DFT results

compound & symmetry & case & functional & remark & result & experiment \\
\hline
B$_3$P$_2$N & Cmc2$_1$ & - & SevenNet-l3i5 (machine-learned potential) & doubtful: it relaxed to a cell whose proportions differ from the given one's by over 8% & lowest optical phonon frequency at Γ (imaginary shown as negative) 198.9 cm^-1 & - \\
SiO$_2$ & P6$_2$22 & +3% (10$\bar{1}$0) biaxial strain & Vashishta (force field) & - & lowest optical phonon frequency at Γ (imaginary shown as negative) -82.63 cm^-1 & - \\
Ba2PSbO6 & Fm-3m & - & PBE & - & lowest optical phonon frequency at Γ (imaginary shown as negative) -153.5 cm^-1 & - \\
Sn2NF4I & Pmmm & - & PET-MAD-S 1.6 (machine-learned potential) & - & lowest optical phonon frequency at Γ (imaginary shown as negative) -312.6 cm^-1 & - \\
Mg2CdZnO4 & P4/mmm & - & PW91 & - & lowest optical phonon frequency at Γ (imaginary shown as negative) 108.3 cm^-1 & - \\
CaNaAsO$_4$ & Pnma & - & PET-OMat-S (machine-learned potential) & - & lowest optical phonon frequency at Γ (imaginary shown as negative) 78.36 cm^-1 & - \\
MoWS$_2$Te$_2$ & P$\bar{6}$m2 & +0.8% (0001) biaxial strain & r²SCAN+rVV10 & - & lowest optical phonon frequency at Γ (imaginary shown as negative) 27.91 cm^-1 & - \\
ordered W$_{0.25}$Mo$_{0.75}$C & Pmm2 & - & SevenNet-0 (machine-learned potential) & - & lowest optical phonon frequency at Γ (imaginary shown as negative) 88.20 cm^-1 & - \\
Sb$_2$Te$_3$ & - & two-dimensional crystal, isotropic in-plane strain of +1.5% & LDA & - & lowest optical phonon frequency at Γ (imaginary shown as negative) 48.75 cm^-1 & - \\
magnesium mercury zinc telluride MgHgZn$_2$Te$_4$ & P$\bar{4}$m2 & -2.25% [100] uniaxial strain & PET-OMat-S (machine-learned potential) & - & lowest optical phonon frequency at Γ (imaginary shown as negative) 28.48 cm^-1 & - \\
2H-SnS$_2$ & P$\bar{3}$m1 & at 6 gigapascals & PBE+D3(BJ) & - & lowest optical phonon frequency at Γ (imaginary shown as negative) 218.5 cm^-1; average high-frequency dielectric constant 10.29 & SnS2 (P-3m1) at ambient pressure: electronic permittivity = 5.7 (along c) \\
strontium tin oxide SrSnO$_3$ & Pm$\bar{3}$m & at the lattice parameters of SrTiO$_3$ & PBEsol & - & lowest optical phonon frequency at Γ (imaginary shown as negative) 132.1 cm^-1; average high-frequency dielectric constant 3.956; orientationally averaged refractive index in the long-wavelength limit 1.989; linear birefringence (e-ray index minus o-ray index) 0.000 & - \\
LiCu$_4$PBi$_2$ & P4/mmm & - & PET-MAD-S 1.6 (machine-learned potential) & - & lowest optical phonon frequency at Γ (imaginary shown as negative) -129.8 cm^-1 & - \\
calcium titanium niobium selenide Ca$_2$TiNbSe$_6$ & P$\bar{3}$m1 & - & PBE & - & lowest optical phonon frequency at Γ (imaginary shown as negative) -94.09 cm^-1 & - \\
MoSi3C4 & P3m1 & - & PET-OMAD-S (machine-learned potential) & - & lowest optical phonon frequency at Γ (imaginary shown as negative) 57.21 cm^-1 & - \\
fluorite-type SrCl2 & Fm-3m & +2% biaxial strain in the (001) plane, other dimensions held & r²SCAN+D3(BJ)-ATM & - & lowest optical phonon frequency at Γ (imaginary shown as negative) 129.4 cm^-1; average high-frequency dielectric constant 2.733; orientationally averaged refractive index in the long-wavelength limit 1.653; linear birefringence (e-ray index minus o-ray index) -0.004 & unstrained SrCl2 (Fm-3m): refractive index = 1.65 (at 589 nm); unstrained SrCl2 (fluorite, Fm-3m): electronic permittivity = 2.72 \\